First-principles data

r2SCAN+rVV10 run on NaCd4SbP2 in R-3m finished: V/N = 24.3 Å³ per atom
r²SCAN run on ScNiSn2 in Cmcm finished: V/N = 20.7 Å³ per atom
r²SCAN run on TiNb11 in Cmmm finished: V/N = 17.9 Å³ per atom
r2SCAN+rVV10 run on KTlGe2Cl6 in C2/c finished: V/N = 28.9 Å³ per atom
r²SCAN run on CsSrRhO3 in C2/m finished: V/N = 18.1 Å³ per atom
r²SCAN run on Ca5Ga2Al in I4/mcm finished: V/N = 29.9 Å³ per atom
r2SCAN+U run on CuPtGaO4 in Imma finished: V/N = 11.1 Å³ per atom
r²SCAN run on AgPdO2 in Pmna finished: V/N = 13.5 Å³ per atom
r²SCAN run on PtAg2Au9 in P4/mmm finished: V/N = 17.3 Å³ per atom
r2SCAN+U run on GaVF3 in Pm-3m finished: V/N = 14.1 Å³ per atom
r2SCAN+rVV10 run on NaAg2SeCl8 in P2/m finished: V/N = 24.1 Å³ per atom
r2SCAN+rVV10 run on Y5Sb2Te2 in Cmce finished: V/N = 27.7 Å³ per atom
r2SCAN+rVV10 run on Sr2InAlTe5 in Cmc21 finished: V/N = 32.8 Å³ per atom
r2SCAN+U run on KGe2V3O9 in P63/mmc finished: V/N = 13.7 Å³ per atom
r²SCAN run on ScPd6As in P4/mmm finished: V/N = 15.4 Å³ per atom
r2SCAN+U run on Ni(NO3)2 in R-3 finished: V/N = 10.9 Å³ per atom; vs expt.: Ni(NO3)2 (Pa-3): volume = 10.85 Å³/atom (diffraction)